Within MS2, hexagonal Pd2Ge is found to have a formation energy of -0.60 eV per atom.

cubic perovskite SnBaO3 was studied in optB86b-vdW, where its volume equals 14.2 Å³ per atom. Experimentally, it has a volume of 13.87 Å³/atom (diffraction).

Within PBE, BiTlTe2 (R-3m) is found to have a formation energy of -0.31 eV per atom.

Within HISS, PbCrO4 (P21/c) (on the r2SCAN structure) is found to have a computed least direct gap of 3.30 eV. In the lab, it shows a band gap of 2.3 eV (monazite, monoclinic P21/n, optical absorption).

Nb3CuO8 (P2_1/c) was studied in r²SCAN, where its formation energy equals -2.58 eV per atom.

Within vdW-DF-cx, AlB2-type MnB2 (P6/mmm) is found to have a spin moment of Mn of 2.17 μB. Experimentally, it has an ordered moment of 2.6 μB (for Mn, 77 K).

Within optB88-vdW, B1 HfC is found to have an isotropic shear modulus of 184 GPa, an isotropic Young's modulus of 442 GPa, an isotropic Poisson's ratio of 0.198, an elastic constant C11 of 519 GPa, an elastic constant C12 of 106 GPa and an elastic constant C13 of 106 GPa. Experiment gives it a shear modulus of 179 GPa (ceramic, 298 K, self-bonded sintered compact), a Young's modulus of 424 GPa (rock salt), a Poisson's ratio of 0.17 (298 K, approximate value), a C11 of 500 GPa and a C12 of 114 GPa (B1 NaCl, 298 K).

Within r²SCAN, L21 SnZrPd2 is found to have a lattice constant a of 6.601 Å. When it is measured, a = 6.561 Å (cubic MnCu2Al-type full Heusler, 300 K, powder XRD).